Computed values

Measurements on MnS2 (Pa-3) find a volume of 18.76 Å³/atom (diffraction). With DFT-LDA, we obtain for manganese disulfide (MnS₂) (P-3m1) a volume of 15 Å³/atom.